Simulation summary

DFT (PBEsol) gives body-centered cubic V (biaxial ε∥ = -2%, (111) plane) an electronic DOS in a window of about ±0.2 eV centered on the Fermi energy of 1.738 states/eV per atom, a Fermi-surface average of vF of 3.997 10⁵ m/s, a strain energy Es of 3.576 meV per atom and a ⟨σ∥⟩ (tension positive) of -2.966 GPa. As measured, NaInSe2 (R-3m) has a volume of 23.79 Å³/atom (diffraction). PET-MAD-S 1.6+D3(BJ) (machine-learned potential) gives NaInSe₂ (I4̄2d, tetragonal) a cell volume per atom of 29 Å³ per atom.